- HfNiSi (space group F-43m), -2.25% biaxial strain in the (001) plane: PET-OMat-S (machine-learned potential) lowest optical phonon at the zone centre (negative if imaginary) 246.4 cm⁻¹
- ordered Ga0.5Al0.5As (space group Cm): LDA volume 22 Å³/atom
- Li2Zn (space group P6/mmm): r²SCAN bulk modulus 32 GPa
- AlO4V (space group I41/a): RPBE (remark: doubtful: it includes the strain energy of another functional's geometry) energy of formation -2.1 eV/atom
- fcc Cu: GFN1-xTB (tight binding) volume 14 Å³/atom; vs experiment: volume = 11.79 Å³/atom (293 K, diffraction)
- bulk Janus 3R-MoSSe: r2SCAN+D3(BJ) density 6.025 g/cm³, mean distance to the nearest neighbour 2.445 Å, lattice constant a 3.237 Å, lattice constant c 18.86 Å, mean distance from the Mo site to its 6 nearest neighbours 2.464 Å
- Pt4Si3Ti (space group Pm), -2.4% isotropic strain within the (010) plane: GGA-PBEsol longest distance from Pt to its first shell of neighbours 2.945 Å, strain normal to the (010) plane 3.829 %
- TaWN2 (space group Pmm2), Pmm2 order with 33% unlike pairs: r²SCAN density of states within about 0.4 eV of the Fermi level 0.367 states/eV per atom
- Ba2LaO6Ta (space group C2/m): GGA-PBEsol volume 16 Å³/atom
- AsCdPTi (space group R3m), -2% isotropic strain within the (0001) plane: PET-MAD-S 1.6 (machine-learned potential) (remark: without LO-TO splitting) top optical phonon 428 cm-1
- cubic perovskite CaO3Ru: GGA-PBEsol density of states within about 0.2 eV of the Fermi level 0.551 states/eV per atom, spin polarisation near the Fermi level 8.21 %, largest spin moment on one atom 0.808 μB
- GeSb2Se2Te2, nanosheet, uniaxially strained by -1.5% along a shortest lattice vector: r2SCAN+SOC (remark: doubtful) electron affinity 5.7 eV
- AlN (space group P-6m2): r²SCAN volume 9 Å³/atom; vs experiment: AlN (P63mc): volume = 10.43 Å³/atom (diffraction)
- InGaAl2P4 (space group Cm): LDA hole mass (harmonic mean over directions) 0.280 m_e
- Al2CuPd (space group P-3m1), at the lattice parameters of AuCuAl2: GGA-PBEsol mean distance to the nearest neighbour 2.560 Å, mean distance from the Pd site to its 8 nearest neighbours 2.575 Å
- Ir3O8V (space group Cmmm), at the lattice parameters of Nb3VO8: GGA-PBE (remark: doubtful) largest spin moment on one atom 0.559 μB
- HgBi2O6 (space group P42/mnm): GGA-PBE volume 15 Å³/atom
- FeZnSSe (space group Cm), +1.6% biaxial strain in the (001) plane: CHGNet 0.3.0 (machine-learned potential) (remark: doubtful) energy relative to the unstrained cell 1.398 meV/atom, mean in-plane stress, positive in tension 0.858 GPa
- SSeTi (space group P-6m2), 50% unlike-species pairs, P-6m2 ordering: PBE+D3(BJ) energy of formation -1.1 eV/atom
- ordered Ga0.8Al0.2Sb (space group I-4): MACE-MPA-0 (machine-learned potential) energy of formation -0.2 eV/atom
- MgHgSe2 (space group P3m1), -1.5% uniaxial strain along [1-100]: SevenNet-l3i5 (machine-learned potential) lowest optical phonon at the zone centre (negative if imaginary) 38.22 cm⁻¹
- SrAl2TiO6 (space group R32): GGA-PBEsol (remark: doubtful) mean electron mass 1.50 m_e
- MgCo3O4 (space group P3m1): rigid-ion Morse (force field) (remark: not the ground state) bulk modulus 117 GPa
- As2Se3 (space group C2/m), +1% isotropic strain within the (100) plane: PBE+D3(BJ) (remark: without LO-TO splitting) top optical phonon 238 cm-1
- SiTeZr (space group P4/nmm): GGA-PBE bulk modulus 37 GPa; vs experiment: bulk modulus = 40.9 GPa (single crystal, high-pressure single-crystal X-ray diffraction)
- AsBaCa2P (space group P4mm): HSE06@PBE theoretical smallest direct gap 2.519 eV
- L10 FePd: BLYP density of states within about 0.2 eV of the Fermi level 0.643 states/eV per atom, mean Fermi velocity 4.781 10⁵ m/s, spin polarisation near the Fermi level -59.72 %, largest spin moment on one atom 2.922 μB; vs experiment: ordered moment = 3.01 μB (for Fe, extrapolated from room temperature to 0 K, by neutron diffraction)
- beta-Ge3N4 (space group P63/m): SevenNet-l3i5 (machine-learned potential) shear modulus (Hill average) 72.77 GPa, Young's modulus (Hill average) 190.5 GPa, elastic constant C11 262.4 GPa, elastic constant C12 136.5 GPa, elastic constant C13 85.36 GPa, elastic constant C33 359.3 GPa; vs experiment: Ge3N4 (γ, spinel, Fd-3m): shear modulus = 141 GPa (nanoindentation)
- pyrolusite (MnO2), -1% isotropic strain within the (100) plane: MACE-MPA-0 (machine-learned potential) volume 10 Å³/atom; vs experiment: unstrained MnO2 (P42/mnm): volume = 9.26 Å³/atom (diffraction)
- CdHg2 (space group I4/mmm): PBE+D4 density of states within about 0.2 eV of the Fermi level 0.306 states/eV per atom
- NaCl-type SZn: RPBE (remark: doubtful: it includes the strain energy of another functional's geometry) energy relative to the P63mc (form 1) structure 344.7 meV/atom
- Ge2HfN4 (space group P21/m): GGA-PBE (remark: doubtful) energy of formation -0.4 eV/atom